DFT results

In2 Mg2 S5 (P-3m1, no. 164)
functional: optB86b-vdW
formation energy per atom: -1.0 eV/atom

I1 Mg2 P1 (R-3m, no. 166)
functional: r²SCAN
lightest principal electron mass: 0.33 mₑ
maximum directional electron effective mass: 7.37 mₑ
electron effective mass for density of states calculations: 2.49 mₑ
interband spacing to the next-higher band at the electron band edge: 0.09 eV
minimum CB to CB+1 separation ΔE_min around the CBM: 0.04 eV
effective hole mass m_h* along the direction of smallest mass: 0.56 mₑ

ZnMoTeO6 (P21212)
functional: r2SCAN+D4
V/N: 13 Å³ per atom
measured: volume 13.16 Å³/atom (293 K, diffraction)

Al1 Ga1 O3 (R3m, no. 160)
functional: r²SCAN
formation energy per atom: -2.6 eV/atom

Ag1 Ba1 S3 Y1 (C2/m, no. 12)
functional: r²SCAN
density ρ: 4.80 g/cc
ΔE vs. competing phases: 12 meV per atom
cohesive energy: 4.87 eV/atom

K1 Sb1 Zn1 (P63/mmc, no. 194)
functional: r2SCAN+rVV10
density ρ: 4.12 g/cc
ΔE vs. competing phases: -99 meV per atom
cohesive energy: 2.30 eV/atom

In2 Mg1 Te3 (I4/mmm, no. 139)
functional: r2SCAN+rVV10
minimum plasma frequency over polarization directions: 2.68 eV
solar absorptance of a flat surface: 50 %
negative of the ratio of the real to the imaginary part of the permittivity at 1064 nm: 3.29
spectral reflectance at 1064 nm: 70 %
T_vis (daylight, 10 nm thick film): 29 %
difference in reflectivity between polarization directions at a wavelength of 1064 nm: 67 points

KTi3Bi3Te (R-3m)
functional: r2SCAN, from the Fermi surface
average unscreened plasma frequency: 2.42 eV

Na1 P1 Sn1 (R3m, no. 160)
functional: r2SCAN, of the electrons alone, at long wavelengths
refraction index: 2.988
n_max − n_min: 0.656

CrVO4-type gallium phosphate (Cmcm, no. 63)
functional: r2SCAN+D4
magnetic moment: 0.0 Bohr magnetons per atom

Al2 Mg2 Se5 (P-3m1, no. 164)
functional: r2SCAN with independent particles and rev-vdW-DF2's gap
electronic contribution to the relative permittivity at the independent-particle level: 6.42
variation of the optical absorption onset with polarisation: 0.28 eV

Ge1 I2 La2 (P-3m1, no. 164)
functional: r2SCAN+rVV10
density ρ: 5.33 g/cc
ΔE vs. competing phases: -14 meV per atom
cohesive energy: 4.57 eV/atom

NbVO5 (Cmcm)
functional: r2SCAN+rVV10
minimum CB to CB+1 separation ΔE_min around the CBM: 0.00 eV
minimum VB1–VB2 splitting over states near the VBM: 0.00 eV
average in-plane m_e*: 0.44 mₑ

Ti2H5 (R-3m)
functional: r²SCAN
formation energy per atom: -0.4 eV/atom

H2 I2 Pt1 Rb2 (Pmm2, no. 25)
functional: r2SCAN+rVV10
V/N: 31 Å³ per atom

TiO(SO4) (titanyl sulfate) (Pnma, no. 62)
functional: r²SCAN
V/N: 14 Å³ per atom
measured: volume 12.95 Å³/atom (298 K, diffraction)

Pa1 Re2 Ta1 (Fm-3m, no. 225)
functional: PET-OMat, quasi-harmonic to first order (on a structure that the potential relaxed and DFT didn't)
α_L (directional avg., 300 K, ML potential): 7.1 ×10⁻⁶ K⁻¹
MLIP-predicted mean CLTE, 300 K to 1000 K: 7.3 ×10⁻⁶ K⁻¹
average Grüneisen parameter at 300 K from a machine-learning potential: 1.99
lattice thermal expansion coefficient (1/a)(da/dT) at 300 K with an ML potential: 7.1 ×10⁻⁶ K⁻¹
linear thermal expansion coefficient along the b axis at 300 K from a machine-learned potential: 7.1 ×10⁻⁶ K⁻¹
thermal expansion coefficient along the c axis at 300 K from a machine-learned potential: 7.1 ×10⁻⁶ K⁻¹

Au5 Cu1 (P-62m, no. 189)
functional: r²SCAN
density ρ: 17.30 g/cc
ΔE vs. competing phases: 31 meV per atom
DOS at E_F: 0.30 per eV per atom

C2 Ga1 Nb3 (R3m, no. 160)
functional: GGA-PBEsol
line resistivity at 8 nm linewidth and 300 K (square cross-section): 64.1 micro-ohm cm

Mg2Ga2O5 (C2/m)
functional: G0W0 with the Wannier-Mott model (from r2SCAN)
remark: with the binding by the Wannier-Mott model
computed E_g^opt (G0W0+BSE): 4.86 eV

Zr2Co (I4/mcm)
functional: r²SCAN
remark: the magnetic order is undecided
maximum atomic magnetic moment μ_max: 0.57 Bohr magnetons
modulus of the electron spin polarization P(E_F): 15 %

Sr3Cu3Zn (R3m)
functional: r²SCAN
solar absorptance of a flat surface: 32 %
negative of the ratio of the real to the imaginary part of the permittivity at 555 nm: 1.22
spectral reflectance at 555 nm: 62 %
T_vis (daylight, 10 nm thick film): 52 %
difference in reflectivity between polarization directions at a wavelength of 555 nm: 35 points
plasma frequency anisotropy ω_p,mid/ω_p,max along the principal axes: 1

Hf3 Pt4 Sb4 (P-43m, no. 215)
functional: r²SCAN
density ρ: 11.84 g/cc
ΔE vs. competing phases: 35 meV per atom
cohesive energy: 5.65 eV/atom

Ni1 Ti1 Zr1 (Imma, no. 74)
functional: r²SCAN
V/N: 16 Å³ per atom